Computed values

With r²SCAN, we obtain for AlB2-type magnesium diboride (P6/mmm) an average DOS within approximately ±0.2 eV of the Fermi level of 0.218 states/eV per atom, a mean Fermi speed of 8.768 10⁵ m/s, an isotropically averaged Drude plasma energy of 7.157 eV, an ωp (basal plane) of 7.275 eV, a c-axis unscreened plasma energy of 6.914 eV and a ⟨ρλ⟩ (orientational average) of 9.190 10⁻¹⁶ Ω m². As measured, it has a plasma energy of 6.3 eV (roughly, along c, from the spectral weight below 1.7 eV, at room temperature, by ellipsometry and reflectivity, on a single crystal) and a plasma energy of 6.3 eV (in the basal plane, 295 K, ellipsometry and reflectivity).